Calculations on Ru3 Si1 Sn1 Y1 [P-6m2] (under biaxial strain of +3.6% in the (0001) plane) with PBE+SOC yield a computed band gap of 0.0 eV.

With PBE0@PBE, we obtain for Li4 O5 Te1 [P-1] (under biaxial strain of -3% in the (010) plane) a computed band gap of 5.5 eV.

With DFT-LDA, we obtain for Mg2CdZnO4 [P4/mmm] (-1.5% biaxial strain in the (001) plane) a computed band gap of 0.2 eV.

With DFT (PBEsol), we obtain for HfTiWC [P-6m2] a computed band gap of 0.0 eV.

With HSE06@PBE, we obtain for Al4 S1 Se1 Te2 [P3m1] (using the Ga4Te2SeS cell parameters) a computed band gap of 1.3 eV.

With DFT (PBE), we obtain for Li1 Pd1 [Pm-3m] (using the MgPd cell parameters) a computed band gap of 0.0 eV.

Calculations on Ge2 Sb2 Te5 [Cm] (under biaxial strain of +3% in the (001) plane) with SCAN yield a computed band gap of 0.0 eV. When unstrained Ge2 Sb2 Te5 (amorphous) is measured, the optical gap is 0.7 eV (approximate).

With GLLB-SC, we obtain for GeSi3O8 [P-4] (+0.5% biaxial strain in the (001) plane) a computed band gap of 9.0 eV.

With DFT (PBEsol), we obtain for InAl2As2Sb [Imm2] (on the lattice of GaAl2As2Sb) a computed band gap of 0.5 eV.

Calculations on Hf1 S1 Se3 Zr1 [P3m1] (under biaxial strain of -1.5% in the (0001) plane) with HSE06 hybrid DFT (remark: doubtful: the step to a band edge, which was taken from another method's bands, may not hold here) yield a computed band gap of 0.6 eV.

Calculations on Ge2 S3 Se3 Sn4 [P2/m] with DFT (PBE) yield a computed band gap of 0.0 eV.

With HSE06 hybrid DFT, we obtain for Pb8 S7 Se1 [P2/m] ((001) biaxial strain, ε_∥ = +1.5%, ε_⊥ = 0) a computed band gap of 0.9 eV.

With DFT (PBE), we obtain for Al1 Ga2 P3 [P3m1] a computed band gap of 1.6 eV.

Calculations on Ge1 Se2 [Pa-3] with DFT-LDA yield a computed band gap of 0.0 eV. As measured, Ge1 Se2 (P21/c) has a band gap of 2.74 eV (at an unstated temperature).

Calculations on B2 In1 N3 [P3m1] (uniaxial [0001] strain of -3.6%) with HSEsol yield a computed band gap of 1.5 eV.

With DFT (PBEsol), we obtain for InGaAlN3 [P3m1] (+1.5% biaxial strain in the (0001) plane) a computed band gap of 0.6 eV.